Calculated properties

Formula	Symmetry	System	Functional	Remark	top zone-centre optical mode [cm-1]	experimental value
PdNiCu4Ga4	P4mm	-	SevenNet-0 (machine-learned potential)	doubtful: it relaxed to a cell whose proportions differ from the given one's by over 8%; without LO-TO splitting	236	-
ZrSiTe	P4/nmm	-	DFT (LDA)	without LO-TO splitting	337	-
YAgOS	I-4m2	at 2 gigapascals	PET-MAD-S 1.6 (machine-learned potential)	without LO-TO splitting	411	-
LiCrTiO4	Imma	-	MACE-MPA-0 (machine-learned potential)	without LO-TO splitting	576	LiCrTiO4 (alloy, Fd-3m): highest zone-centre phonon 665 cm⁻¹ (Raman)
wurtzite InAs	-	-	DFT-PBE	without LO-TO splitting	203	InAs (P63mc): highest zone-centre phonon 217.2 cm⁻¹ (nanostructure, 78 K, Raman scattering)
Rh3Pb2Te2	R-3m	-	MACE-MPA-0 (machine-learned potential)	without LO-TO splitting	202	-
Pb2HfTiO6	P4mm	-	DFT-PBEsol	without LO-TO splitting	777	-
In2GaAlSb4	P3m1	-	DFT-r2SCAN	without LO-TO splitting	311	-
rock-salt SnSe	Fm-3m	-1.5% uniaxial strain along [001]	DFT-PBEsol	without LO-TO splitting	61	-
BaPd2P2	P4/mmm	-	rev-vdW-DF2	without LO-TO splitting	297	-
MgCu4O5	P63mc	-	SevenNet-l3i5 (machine-learned potential)	doubtful: it relaxed to a cell whose proportions differ from the given one's by over 8%; without LO-TO splitting	536	-
HfZrN2	P4/mmm	-	DFT-PBEsol	without LO-TO splitting	526	-
B1 PbSe	-	+1% (001) biaxial strain	DFT-r2SCAN	without LO-TO splitting	29	unstrained PbSe (Fm-3m): zone-centre TO phonon 44 cm⁻¹ (300 K)
3R-InSe	-	under uniaxial strain of -2% in the [0001] direction	PBE+D3(BJ)	without LO-TO splitting	222	unstrained InSe (gamma (layered), R3m): highest zone-centre phonon 227 cm⁻¹ (Raman)
YInN2	R-3m	-	PET-OMAD-S+D3(BJ) (machine-learned potential)	without LO-TO splitting	565	-
ScLa2AlO6	R3	-	DFT-PBE	without LO-TO splitting	603	-
Cr3Pb	Pm-3n	-	DFT (LDA)	doubtful; without LO-TO splitting	275	-
Sn2SeS3	-	two-dimensional structure, ε_biax = +3% in plane	PET-OMat-S (machine-learned potential)	without LO-TO splitting	309	-
TiWGe	P-62m	-	PET-OMat-S (machine-learned potential)	without LO-TO splitting	302	-
RuNiGe2	P4/mmm	-	WC	without LO-TO splitting	270	-
Rh2O3(II)-type In2O3	-	-	DFT-PBE	without LO-TO splitting	577	In2O3 (cubic bixbyite, Ia-3): highest zone-centre phonon 636.2 cm⁻¹ (single crystal, 10 K, Raman spectroscopy)
MgPb	P4/mmm	+2.4% biaxial strain in the (001) plane	DFT (LDA)	doubtful; without LO-TO splitting	173	-
SiGe	R-3m	under uniaxial strain of +2% in the [11-20] direction	DFT-PBE	without LO-TO splitting	457	Si0.5Ge0.5 (diamond-type random alloy, Fd-3m): highest zone-centre phonon 490 cm⁻¹ (film, 300 K, Raman scattering)
TlSbO2	P4mm	-	MACE-MPA-0+D3(BJ) (machine-learned potential)	without LO-TO splitting	426	-